DFT results

potassium cobalt fluoride (P4/mmm), at 1.5 GPa by DFT-PBEsol => DOS within ~0.4 eV of EF 0.683 states/eV per atom, largest local spin magnetic moment μ_spin 2.579 μ_B [experiment: KCoF3 (P4/mmm) at ambient pressure: ordered moment = 3.33 μB (powder, for Co, neutron diffraction)]
manganese telluride (Fm-3m) by SevenNet-l3i5 (machine-learned potential) (remark: not the ground state) => average volume per atom 23.8 A^3/atom [experiment: MnTe (P63/mmc): volume = 26.62 Å³/atom (diffraction)]
Be2 Eu1 Sm4 Zn3 (P4/mmm) by PBE+U => average volume per atom 23.6 A^3/atom
2H-tungsten diselenide by rev-vdW-DF2 (remark: without LO-TO splitting) => top zone-centre optical mode 300 cm^-1 [experiment: highest zone-centre phonon = 310 cm⁻¹ (resonant Raman scattering)]